First-principles data

Calculations on L10 PtZn (+1% biaxial strain in the (001) plane) with MS2 yield a calculated electronic band gap of 0.0 eV.

With DFT (PBEsol), we obtain for CdZn2S3 (P3m1) (-1.2% biaxial strain in the (0001) plane) a calculated electronic band gap of 1.3 eV.

With DFT (LDA), we obtain for Co4Ni3Cu (Pmmm) (+3% uniaxial strain along [010], other dimensions held) a calculated electronic band gap of 0.0 eV.

Calculations on Mg2Si (Fm-3m) with LAK yield a calculated electronic band gap of 0.8 eV. In experiments on it, the band gap is 0.77 eV (cubic).

Calculations on cubic AgBr6Rb2Sc (Fm-3m) with hybrid DFT (HSE06) yield a calculated electronic band gap of 4.1 eV.

Calculations on zinc-blende indium arsenide (F-43m) (-3% biaxial strain in the (001) plane) with hybrid DFT (HSE06) yield a calculated electronic band gap of 0.5 eV. As measured, unstrained InAs (cubic, F-43m) has a band gap of 0.35 eV (293 K).

Calculations on zinc-blende Si0.5Ge0.5 with PBEsol0 yield a calculated electronic band gap of 1.7 eV. When Si0.5Ge0.5 (alloy, amorphous) is measured, the optical gap is 1.45 eV (film, hydrogenated a-Si,Ge:H, about 50 at.% Ge, glow discharge, Tauc plot).

With optB88-vdW, we obtain for rhombohedral ordered SnSi2.5Ge2.5C (R3m) a calculated electronic band gap of 0.0 eV.

Calculations on SrPbTi2O6 (I4mm) (-1.5% uniaxial strain along [100]) with DFT (PBE) yield a calculated electronic band gap of 2.1 eV. Experiment gives Pb0.5Sr0.5TiO3 (alloy) an optical gap of 3.55 eV (film).

With PBE0@PBE, we obtain for tetragonal Br2Li4Se2Sr (P4/mmm) a calculated electronic band gap of 4.5 eV.

Calculations on TaInS2 (P-6m2) (+1% uniaxial strain along [1-100]) with r2SCAN+SOC yield a calculated electronic band gap of 0.0 eV.

With HSEsol, we obtain for tetragonal Cl3OSb (P4_2/mnm) (at 1.5 GPa) a calculated electronic band gap of 2.8 eV.

Calculations on tetragonal CaF4Mn (I4/mcm) (+1.2% biaxial strain in the (001) plane) with DFT (r2SCAN) yield a calculated electronic band gap of 3.2 eV.

Calculations on ZnInGaTe4 (C2) (+3% biaxial strain in the (001) plane, other dimensions held) with HSE06@PBE yield a calculated electronic band gap of 1.4 eV.

Calculations on LiZnPS4 (I-4) (at 0.5 GPa) with HSE06@PBE yield a calculated electronic band gap of 3.8 eV. As measured, LiZnPS4 (I-4) at ambient pressure has a band gap of 3.38 eV (powder, optical gap).

Calculations on cubic FeNbO6Pb2 (Fm-3m) (spins ferromagnetic) with hybrid DFT (HSE06) yield a calculated electronic band gap of 0.0 eV. Measurements on PbFe0.5Nb0.5O3 (perovskite, Cm) find a band gap of 2.55 eV (powder, UV-Vis spectroscopy).

With GFN1-xTB (tight binding), we obtain for monoclinic C6Si5Sn (Cm) (+0.75% uniaxial strain along [001]) a calculated electronic band gap of 2.6 eV.

With HSE06@PBE, we obtain for monoclinic ordered Ge0.25Si0.75O2 (P2/m) (+2% biaxial strain in the (001) plane, other dimensions held) a calculated electronic band gap of 4.9 eV.

With HSE06@PBE, we obtain for trigonal Mg2O3Zn (P-3m1) (+0.5% biaxial strain in the (11-20) plane) a calculated electronic band gap of 4.9 eV.

With HSEsol, we obtain for orthorhombic ordered Ga0.5Al0.5As0.5Sb0.5 (Pmm2) (remark: doubtful: the step to a band edge, which was taken from another method's bands, may not hold here) a calculated electronic band gap of 0.8 eV.

Calculations on orthorhombic CdMg2O3 (Immm) (+1.5% biaxial strain in the (001) plane) with DFT (PBEsol) yield a calculated electronic band gap of 1.6 eV.

Calculations on cubic Au2Zn (Fd-3m) with DFT (r2SCAN) yield a calculated electronic band gap of 0.0 eV.

Calculations on orthorhombic O6Pb2ScTa (Pmm2) with DFT (r2SCAN) yield a calculated electronic band gap of 3.0 eV.

Calculations on Bi3SbTe6 (Pm) with PBE+D3(BJ) yield a calculated electronic band gap of 0.2 eV.

Calculations on pyrochlore lanthanum dititanate (Fd-3m) with DFT (PBEsol) yield a calculated electronic band gap of 2.9 eV. Experimentally, La2Ti2O7 (P21) has an optical gap of 4.0 eV.

With r2SCAN+D3(BJ)-ATM, we obtain for alpha-quartz SiO2 (P3221) a calculated electronic band gap of 6.7 eV. As measured, it has a band gap of 9.0 eV (quartz, approximate).

Calculations on rhombohedral ordered LiCd0.5Zn0.5P (R3m) (-1.5% uniaxial strain along [1-100]) with HSE06@PBE yield a calculated electronic band gap of 1.6 eV.

Calculations on BaSrPbSnO6 (P3m1) with DFT (r2SCAN) yield a calculated electronic band gap of 2.1 eV.

Calculations on trigonal ordered MoSSe0.5Te0.5 (P3m1) (+2% uniaxial strain along [0001]) with PBE0@PBE yield a calculated electronic band gap of 1.6 eV.

Calculations on a two-dimensional (2D) nanosheet of ordered In0.5Ga0.5Se (+1.6% uniaxial strain in its plane, at right angles to a shortest lattice vector, other dimensions held) with DFT (PBE) yield a calculated electronic band gap of 1.3 eV.

With DFT (PBE), we obtain for cubic BaSnO3 (Pm-3m) (started as P4mm) a calculated electronic band gap of 0.8 eV. In the lab, it shows a band gap of 3.1 eV (perovskite).

Calculations on rhombohedral Mo2N5Si2V (R3m) with hybrid DFT (HSE06) yield a calculated electronic band gap of 0.0 eV.